CdHgBr4, sheet; DFT (PBEsol) (remark: doubtful); directional harmonic mean hole mass ⟨1/mh*⟩⁻¹ 0.955 mₑ
ZnCdGaAl3O8 (R3m), +0.75% biaxial strain in the (0001) plane; DFT-LDA (remark: doubtful); directional harmonic mean hole mass ⟨1/mh*⟩⁻¹ 1.550 mₑ
Al8Se5S3 (P3m1); RPBE+D3; directional harmonic mean hole mass ⟨1/mh*⟩⁻¹ 0.516 mₑ
NaScSe2O6 (Pnma), +4.5% shear strain between [010] and [100]; DFT (PBEsol) (remark: doubtful: the cell isn't fully relaxed); directional harmonic mean hole mass ⟨1/mh*⟩⁻¹ 1.847 mₑ; ΔE vs. the undeformed cell -0.664 meV atom⁻¹; τ 0.550 GPa
Pb2YNbO6 (Fm-3m); DFT (PBE) (remark: doubtful); directional harmonic mean hole mass ⟨1/mh*⟩⁻¹ 1.832 mₑ
beta-germanium nitride, +2.4% biaxial strain in the (0001) plane; DFT (PBEsol) (remark: doubtful); directional harmonic mean hole mass ⟨1/mh*⟩⁻¹ 2.691 mₑ; ΔE vs. the undeformed cell 17.08 meV atom⁻¹
Cd3Pb3Se2Te4 (P3m1); DFT (PBE); directional harmonic mean hole mass ⟨1/mh*⟩⁻¹ 0.382 mₑ
Sn2GeSiO8 (C2); RPBE (remark: doubtful); directional harmonic mean hole mass ⟨1/mh*⟩⁻¹ 4.243 mₑ
K2AgTaS4 (Fddd); revPBE; directional harmonic mean hole mass ⟨1/mh*⟩⁻¹ 1.669 mₑ
ordered Hf0.25Zr0.75O2 (Pmm2), +2.4% biaxial strain in the (100) plane, other dimensions held; DFT (PBE) (remark: doubtful); directional harmonic mean hole mass ⟨1/mh*⟩⁻¹ 1.477 mₑ
sodium carbonate (Na2CO3) (C2/m), +3% biaxial strain in the (001) plane, other dimensions held; mBJ (remark: doubtful); directional harmonic mean hole mass ⟨1/mh*⟩⁻¹ 4.956 mₑ
GeTeO4 (Cmmm), at 20 GPa; PBE+SOC (remark: doubtful: the gap is so narrow that the bands may be inverted); directional harmonic mean hole mass ⟨1/mh*⟩⁻¹ 0.588 mₑ
barium indium niobate (Ba2InNbO6) (P4/mmm), +2% biaxial strain in the (001) plane; r2SCAN meta-GGA; directional harmonic mean hole mass ⟨1/mh*⟩⁻¹ 0.672 mₑ
GaAl5N6 (Amm2); r2SCAN meta-GGA; directional harmonic mean hole mass ⟨1/mh*⟩⁻¹ 0.526 mₑ
InGaAlN3 (Cm), +1.12% shear strain between [001] and [010]; DFT (PBE); directional harmonic mean hole mass ⟨1/mh*⟩⁻¹ 0.352 mₑ; ΔE vs. the undeformed cell 0.450 meV atom⁻¹; τ 1.020 GPa
bismuth chromite (BiCrO3) (R32); DFT (PBE); directional harmonic mean hole mass ⟨1/mh*⟩⁻¹ 0.780 mₑ; largest atomic spin magnetic moment 3.031 μB [measured: BiCrO3 (C2/c): ordered moment = 2.55 μB (for Cr, by neutron diffraction)]
AgHgAsS3 (Cc), -4.5% biaxial strain in the (001) plane; DFT (PBEsol); directional harmonic mean hole mass ⟨1/mh*⟩⁻¹ 0.771 mₑ; ΔE vs. the undeformed cell 21.63 meV atom⁻¹; average in-plane normal stress (+ tensile, − compressive) -3.395 GPa
ordered AlSe0.75S0.25 (P3m1); DFT-LDA; directional harmonic mean hole mass ⟨1/mh*⟩⁻¹ 0.421 mₑ
Mg2CdZn3O6 (Cm), -0.75% uniaxial strain along [001]; vdW-DF-cx; directional harmonic mean hole mass ⟨1/mh*⟩⁻¹ 0.733 mₑ; ΔE vs. the undeformed cell 0.206 meV atom⁻¹; uniaxial normal stress (compression negative) -0.666 GPa
ordered Sc0.25Al0.75N (P3m1), on the lattice of GaAl3N4; r2SCAN meta-GGA; directional harmonic mean hole mass ⟨1/mh*⟩⁻¹ 1.256 mₑ
demicheleite-(Br) (bismuth sulfobromide) (Pnma); rVV10 (remark: doubtful); directional harmonic mean hole mass ⟨1/mh*⟩⁻¹ 1.073 mₑ
silicon (Si) (C2/m), +3.6% uniaxial strain along [100]; DFT (PBEsol) (remark: doubtful: the gap is so narrow that the bands may be inverted); directional harmonic mean hole mass ⟨1/mh*⟩⁻¹ 0.241 mₑ [measured: unstrained Si (Fd-3m): hole mass = 0.56 m_e (single value)]
SnCdO2 (Cmc21); DFT-LDA (remark: doubtful: the gap is so narrow that the bands may be inverted); directional harmonic mean hole mass ⟨1/mh*⟩⁻¹ 0.575 mₑ
Li2BiNbO6 (R3), +0.5% uniaxial strain along [0001]; DFT-LDA (remark: doubtful); directional harmonic mean hole mass ⟨1/mh*⟩⁻¹ 2.186 mₑ
La2ScAlO6 (C2/m); DFT-LDA; directional harmonic mean hole mass ⟨1/mh*⟩⁻¹ 1.389 mₑ
lead metagermanate (PbGeO3) (R32); PBE+D3(BJ); directional harmonic mean hole mass ⟨1/mh*⟩⁻¹ 0.795 mₑ
ZrCoBi (F-43m); WC; directional harmonic mean hole mass ⟨1/mh*⟩⁻¹ 1.204 mₑ
InAl5Sb6 (P31m), +2.4% biaxial strain in the (10-10) plane; GLLB-SC; directional harmonic mean hole mass ⟨1/mh*⟩⁻¹ 0.185 mₑ
hafnium germanate (HfGeO4) (I41/a); DFT (PBEsol) (remark: doubtful); directional harmonic mean hole mass ⟨1/mh*⟩⁻¹ 1.341 mₑ
MgZnHf2O6 (R3), -1.6% biaxial strain in the (0001) plane; DFT (PBEsol) (remark: doubtful); directional harmonic mean hole mass ⟨1/mh*⟩⁻¹ 2.210 mₑ
ordered In0.8Al0.2P (R3m); DFT (PBEsol); directional harmonic mean hole mass ⟨1/mh*⟩⁻¹ 0.172 mₑ
Tl2Cd2Cl3I3 (P-4m2); DFT (PBE); directional harmonic mean hole mass ⟨1/mh*⟩⁻¹ 0.524 mₑ